Calculated properties

RPA@r²SCAN gives Zr<sub>3</sub>TaGe<sub>2</sub> (P-3m1) a formation energy per atom of -0.51 eV/atom. LDA gives BaPbGa4O8 (Pm) (remark: doubtful: it includes the strain energy of another functional's geometry) a formation energy per atom of -2.24 eV/atom. GGA-PBEsol predicts that ErNiO<sub>2</sub> (R-3m) (remark: not the ground state) has a formation energy per atom of -2.10 eV/atom. r²SCAN gives Ta<sub>2</sub>Ni<sub>7</sub> (C2/m) a formation energy per atom of -0.28 eV/atom. GGA-PBEsol gives Co2Ni2GeSi (P4/mmm) a formation energy per atom of -0.22 eV/atom. PET-MAD-S 1.6 (machine-learned potential) predicts that Mo<sub>2</sub>GaC (R-3m) has a formation energy per atom of -0.08 eV/atom. MACE-MPA-0 (machine-learned potential) predicts that 2H-tin disulfide (remark: doubtful: it includes the strain energy of another functional's geometry) has a formation energy per atom of -0.38 eV/atom. Measurements on SnS2 (P-3m1) find a formation enthalpy of -150 kJ/mol, or -0.53 eV/atom (298 K, thermochemical tables). vdW-DF2 gives AgSb<sub>2</sub>Br<sub>12</sub> (P-1) a formation energy per atom of -0.57 eV/atom. LDA gives PbMg<sub>2</sub>Se<sub>3</sub> (P2<sub>1</sub>/m) (remark: doubtful: it includes the strain energy of another functional's geometry) a formation energy per atom of -1.05 eV/atom. SevenNet-0 (machine-learned potential) gives Mo<sub>12</sub>Co<sub>3</sub>Ir (Fm-3) a formation energy per atom of -0.07 eV/atom. r²SCAN gives SrRuO3 (P63mc) a formation energy per atom of -1.94 eV/atom. MACE-MPA-0 (machine-learned potential) predicts that CoNi<sub>4</sub> (I4/m) has a formation energy per atom of 0.00 eV/atom. GGA-PBEsol predicts that LaIr2In9 (P6/mmm) has a formation energy per atom of -0.20 eV/atom. SCAN predicts that Ni<sub>2</sub>SSe (I-4m2) (remark: doubtful: it includes the strain energy of another functional's geometry) has a formation energy per atom of -0.32 eV/atom. r²SCAN+D3(BJ) gives CH<sub>8</sub>N<sub>4</sub>O<sub>4</sub>S (P-1) a formation energy per atom of -0.68 eV/atom. MACE-MPA-0 (machine-learned potential) gives CoIrSi (P6<sub>3</sub>/mmc) a formation energy per atom of -0.39 eV/atom. GGA-PBEsol gives K<sub>7</sub>Au<sub>5</sub>Sb<sub>4</sub>O<sub>16</sub> (P2) a formation energy per atom of -1.18 eV/atom. rVV10 gives Ge<sub>2</sub>H<sub>8</sub>NO<sub>2</sub>P (P2<sub>1</sub>/c) (remark: doubtful: it relaxed to a cell whose proportions differ from the given one's by over 8%) a formation energy per atom of -0.43 eV/atom. RPA@r²SCAN predicts that CaZrPI (R3m) has a formation energy per atom of -1.17 eV/atom. GGA-PBEsol predicts that Hf<sub>5</sub>TaSiC<sub>3</sub> (P3m1) has a formation energy per atom of -0.56 eV/atom. GGA-PBEsol predicts that Mg<sub>6</sub>MnAs<sub>2</sub> (P3) has a formation energy per atom of -0.11 eV/atom. r²SCAN gives RuNi<sub>3</sub>Ag<sub>3</sub>Al (R3m) a formation energy per atom of 0.21 eV/atom. MS2 gives AgCd<sub>2</sub>AlSe<sub>4</sub> (P1) (P1 order with 58% unlike pairs) (remark: doubtful: it includes the strain energy of another functional's geometry) a formation energy per atom of -0.56 eV/atom. HSE gives Al<sub>3</sub>PAs<sub>2</sub> (P-3m1) a formation energy per atom of -0.31 eV/atom. PET-OMat-S (machine-learned potential) predicts that CoNiV<sub>2</sub>Sb<sub>4</sub> (P312) (remark: doubtful: it relaxed to a cell whose proportions differ from the given one's by over 8%) has a formation energy per atom of -0.06 eV/atom. GGA-PBEsol gives Ti3VCr2N2 (P-3m1) a formation energy per atom of -0.76 eV/atom. rSCAN gives wurtzite zinc selenide (P6<sub>3</sub>mc) (remark: doubtful: it includes the strain energy of another functional's geometry) a formation energy per atom of -0.85 eV/atom. In experiments on ZnSe (F-43m), the formation enthalpy is -163 kJ/mol (298 K). LDA predicts that HfZrAg (I4mm) has a formation energy per atom of -0.15 eV/atom. LDA predicts that InSnCrF<sub>6</sub> (P3) (remark: doubtful: it includes the strain energy of another functional's geometry) has a formation energy per atom of -2.42 eV/atom. MACE-MPA-0 (machine-learned potential) predicts that Mg<sub>2</sub>CuInSe<sub>4</sub> (P1) (P1 order with 54% unlike pairs) has a formation energy per atom of -0.81 eV/atom. MACE-MPA-0 (machine-learned potential) predicts that AgSb<sub>2</sub>S<sub>4</sub> (R-3m) (remark: doubtful: it includes the strain energy of another functional's geometry) has a formation energy per atom of -0.14 eV/atom. MACE-MPA-0 (machine-learned potential) predicts that Mn<sub>2</sub>AuSnS<sub>4</sub> (I-42m) has a formation energy per atom of -0.36 eV/atom.